When a tin dopant on an aluminum site (site 1 of 3) in Al3Ga5As7Sb [Pm, #6] (substituted fraction x = 1/6) is calculated with HSE06 (remark: doubtful), the computed largest eigenvalue gap in the neighborhood of the Fermi level is 0.585 eV. When a neutral arsenic-on-gallium antisite defect (next to 4 P) in Ga6P4SbAs [C222, #21] (cell size N_atoms = 48) is calculated with GW (G₀W₀@r2SCAN), the computed largest eigenvalue gap in the neighborhood of the Fermi level is 0.738 eV and the computed energy separation between the highest filled and lowest empty states is 0.738 eV. As measured, undoped GeO2 (rutile, P42/mnm) has a band gap of 4.68 eV. When a tantalum dopant on a germanium site in α-PbO2-type GeO2 (dopant: Ta, 25%) is calculated with PBEsol, the computed largest eigenvalue gap in the neighborhood of the Fermi level is 2.213 eV and the computed energy separation between the highest filled and lowest empty states is 0.000 eV. Measurements on undoped Al2Ru (Fddd) find a band gap of 0.3 eV (polycrystal, 95% dense, Arrhenius fit of resistivity above 500 K). We ran HISS on a gallium dopant on an aluminum site in TiSi2-type Al2Ru (substituted fraction x = 1/32) and found that its computed largest eigenvalue gap in the neighborhood of the Fermi level is 0.755 eV and its computed energy separation between the highest filled and lowest empty states is 0.755 eV.